* monoclinic BeCuGaTe3 [Cc, No. 9]: r²SCAN average of the 4 shortest interatomic distances from the Te site 2.559 angstrom
* tetragonal MoCo2Pt [I4/mmm, No. 139]: GGA-PBEsol enthalpy of formation -0.1 eV per atom
* Y3AsS [P21/m]: r²SCAN+SOC (remark: doubtful: it includes the strain energy of another functional's geometry) enthalpy of formation -1.6 eV per atom
* rhombohedral GaAl2B2P5 [R3m, No. 160], on the lattice of GaAl2B2As5: r²SCAN photon energy at which the absorption coefficient reaches 10 μm⁻¹ 2.666 eV, reflectivity at 589 nm 30.75 %, refractive index n (λ = 589 nm) 3.486, extinction coefficient at 589 nm 0.107, refractive index n (λ = 193 nm) 1.547, extinction coefficient at 193 nm 2.809
* Pb2Mg2SSe3 [P3m1]: LDA (remark: doubtful: it includes the strain energy of another functional's geometry) enthalpy of formation -0.8 eV per atom
* HgMg4Se2Te3 [R3m], +0.8% uniaxial strain along [11-20]: GW (G0W0 from r²SCAN) calculated min. direct gap 1.798 eV
* chalcopyrite ZnSnAs2 [I-42d, No. 122], +1.5% biaxial strain in the (001) plane: HSE06 calculated min. direct gap 0.531 eV, energy relative to the unstrained structure 3.146 meV/atom, mean biaxial stress (tension positive) 1.343 GPa; vs experiment: unstrained ZnSnAs2 (I-42d): band gap 0.7 eV
* N-Nb2O5, +3% biaxial strain in the (100) plane: r²SCAN+rVV10 conduction-band effective mass 0.67 m0; vs experiment: unstrained Nb2O5 (phase not stated): electron mass 3 m_e (density-of-states)
* tetragonal CsIF [I4/mmm, No. 139]: LDA enthalpy of formation -2.1 eV per atom
* monoclinic VFePdNi [P2/m, No. 10]: r²SCAN (remark: doubtful) net magnetic moment μ 0.6 Bohr magnetons per atom
* rhombohedral LiCr2IO6 [R3, No. 146]: BEEF-vdW net magnetic moment μ 0.0 Bohr magnetons per atom
* triclinic C14H12Br4 [P-1, No. 2], at 1 GPa: SevenNet-0+D3(BJ) (machine-learned potential) average volume per atom 11 Å3/atom; vs experiment: C14H12Br4 (P-1) at ambient pressure: volume 12.28 Å³/atom (100 K, diffraction)
* C6H18SSi2 [C2/c], at 6 GPa: r²SCAN+D3(BJ) (remark: doubtful) m_h* (harmonic average over directions) 2.808 m0
* rhombohedral MgHg2ZnTe4 [R3m, No. 160]: LDA (remark: doubtful: it includes the strain energy of another functional's geometry) enthalpy of formation -0.3 eV per atom
* rhombohedral CsClF6 [R-3, No. 148]: DD-r²SCANH calculated min. direct gap 7.041 eV, median photon energy hν for optical transitions 10.70 eV
* orthorhombic AgAuBi8 [C222, No. 21], on the lattice of AgAuSn8: r²SCAN (remark: doubtful) DOS near E_F (about ±0.2 eV) 0.428 states/eV per atom
* monoclinic Mg2AgAu3Cd10 [Cm, No. 8]: HSE06 DOS near E_F (about ±0.4 eV) 0.252 states/eV per atom
* rock-salt CdO, +1.6% biaxial strain in the (001) plane: r²SCAN DOS near E_F (about ±0.2 eV) 0.057 states/eV per atom, energy relative to the unstrained structure 4.145 meV/atom, mean biaxial stress (tension positive) 3.189 GPa
* hexagonal Sc3CoGa3Ge2 [P-62m, No. 189]: GGA-PBEsol DOS near E_F (about ±0.2 eV) 0.284 states/eV per atom
* orthorhombic Co5B2 [Cmmm, No. 65]: GGA-PBEsol DOS near E_F (about ±0.2 eV) 1.016 states/eV per atom, spin polarisation near the Fermi level -46.26 %, maximum atom-resolved spin moment 1.549 μB, MAE per atom (> 0 for easy axis) 0.091 meV/atom, volumetric magnetocrystalline anisotropy K_mc (positive for easy axis, negative for easy plane) 1.664 MJ/m³, orbital moment of the most magnetic element 0.049 μB
* tetragonal Ti6MnCo [I4/mmm, No. 139]: LDA DOS near E_F (about ±0.2 eV) 1.291 states/eV per atom
* hexagonal ZrN [P-62m, No. 189]: MACE-MPA-0 (machine-learned potential) G_VRH 88.46 GPa, Young's modulus E in the Hill approximation 232.3 GPa, second-order elastic constant C11 322.3 GPa, second-order elastic constant C12 168.2 GPa, second-order elastic constant C13 120.9 GPa, second-order elastic constant C33 400.8 GPa; vs experiment: ZrN (Fm-3m): shear modulus 160 GPa; ZrN (fcc, Fm-3m): Young's modulus 510 GPa
* SiSn [P63mc], +3% biaxial strain in the (0001) plane: B3PW91 calculated min. direct gap 0.690 eV
* tetragonal In5GaP2As4 [P4mm, No. 99], at 4.5 GPa: HSE06 DOS near E_F (about ±0.4 eV) 0.367 states/eV per atom
* orthorhombic Mg8SeTe7 [Fmm2, No. 42], -1.5% biaxial strain in the (100) plane: GGA-PBEsol conduction-band effective mass 0.18 m0
* triclinic C22H4F8O2 [P-1, No. 2], at 2 GPa: PET-MAD-S 1.6+D3(BJ) (machine-learned potential) (remark: without LO-TO splitting) highest optical phonon frequency at Γ 3238 1/cm
* Sb2S3, sheet, +1.6% uniaxial strain along a shortest lattice vector, other dimensions held: GGA-PBEsol valence band maximum below the vacuum level 5.4 eV
* rhombohedral Hf2Cr3Fe [R-3m, No. 166]: optPBE-vdW (remark: doubtful: it includes the strain energy of another functional's geometry) enthalpy of formation -0.1 eV per atom
* ScCu3O6 [Cmmm]: SevenNet-0 (machine-learned potential) average volume per atom 10 Å3/atom
* orthorhombic Y3Ni4As4 [Immm, No. 71]: WC DOS near E_F (about ±0.4 eV) 0.535 states/eV per atom
* FrK2Ag3Sb2 [R-3m]: GGA-PBEsol conduction-band effective mass 0.22 m0
* monoclinic Hf2CoGe [P2_1/m, No. 11]: HSE06 average volume per atom 17 Å3/atom